{"formula": "Cd4SnS6", "sg": "Cc", "xc": "PBE", "m_h* (harmonic average over directions) [m_0]": 0.672}
{"formula": "Li2TaNbO6", "sg": "C2", "xc": "HSE06@PBE", "calculated electronic band gap [eV]": 5.7}
{"formula": "Pb2Si2Ge3C", "sg": "Fmm2", "xc": "PET-OMat-S (machine-learned potential)", "lowest zone-center optical phonon frequency (negative if imaginary) [1/cm]": -44.00}
{"formula": "Eu2FeAl8", "sg": "P4/mmm", "xc": "PBE+U", "formation energy from the elements [eV per atom]": -0.2}
{"formula": "MoSeTe", "sg": "P-6m2", "xc": "rVV10", "m_h* (harmonic average over directions) [m_0]": 1.025, "G_VRH [GPa]": 28.94, "E_Hill [GPa]": 71.51, "single-crystal elastic constant C11 [GPa]": 136.7, "single-crystal elastic constant C12 [GPa]": 35.12}
{"formula": "Li3CuO3", "sg": "P42/mnm", "case": "(001) in-plane biaxial strain of +3%", "xc": "B3LYP", "calculated electronic band gap [eV]": 3.0, "measured": "Li3CuO3 (phase not stated): band gap 0.88 eV (298 K, n-type)"}
{"formula": "C3Si5", "sg": "Pm", "xc": "r²SCAN", "electronic DOS in a window of about ±0.2 eV centered on the Fermi energy [states/eV per atom]": 0.122}
{"formula": "CoPt2Cu", "sg": "R3m", "xc": "rSCAN", "net magnetization [μB per atom]": 0.6}
{"formula": "PtAl", "sg": "P4/mmm", "xc": "PBE", "V/N [Å³/atom]": 15}
{"formula": "ordered Mg0.5Zn0.5O", "sg": "Cm", "case": "Cm ordering, 50% unlike pairs", "xc": "rigid-ion Morse (force field)", "V/N [Å³/atom]": 12}
{"formula": "Fe3Ge", "sg": "Pm-3m", "case": "-0.5% uniaxial strain along [110]", "xc": "PBEsol", "V/N [Å³/atom]": 12, "measured": "unstrained Fe3Ge (P63/mmc): volume 12.21 Å³/atom (diffraction)"}
{"formula": "Cd3Bi2S2Cl8", "sg": "C2/m", "xc": "PBE+D3", "transverse acoustic velocity v_T in polycrystalline form [km/s]": 1.568, "Debye temperature from elastic constants [K]": 174.8}
{"formula": "GaAlNP", "sg": "P3m1", "xc": "PBEsol", "remark": "without LO-TO splitting", "highest optical phonon frequency at Γ [1/cm]": 673}
{"formula": "CsCl-type MnPt", "xc": "r2SCAN+rVV10", "remark": "not the ground state", "largest local magnetic moment (spin contribution) [μ_B]": 4.105, "measured": "MnPt (P4/mmm): ordered moment 4.3 μB (for Mn, atomically ordered)"}
{"formula": "Ba3ZnP2S", "sg": "P4/mmm", "xc": "PBE+D3(BJ)", "m_h* (harmonic average over directions) [m_0]": 0.341, "single-crystal elastic constant C11 [GPa]": 70.15, "single-crystal elastic constant C12 [GPa]": 35.96, "single-crystal elastic constant C13 [GPa]": 9.89, "single-crystal elastic constant C33 [GPa]": 95.77}
{"formula": "ordered Hf0.25Zr0.75S2", "sg": "P1", "xc": "PBE", "calculated electronic band gap [eV]": 0.8}